formula; space group; system; method; result; experiment
hafnium silicate; P-4m2; -; GGA-PBEsol; "density 7.587 g/cm³; lattice constant a 3.306 Å; lattice constant c 5.419 Å"; HfSiO4 (hafnon, zircon type, I41/amd): density 7 g/cm³
AsGa2P; Cm; [001] axis strained by +1.6%, remaining dimensions unchanged; HSE06@PBE; calculated band gap 1.7 eV; unstrained AsGa2P (alloy, F-43m): band gap 2.0 eV (300 K)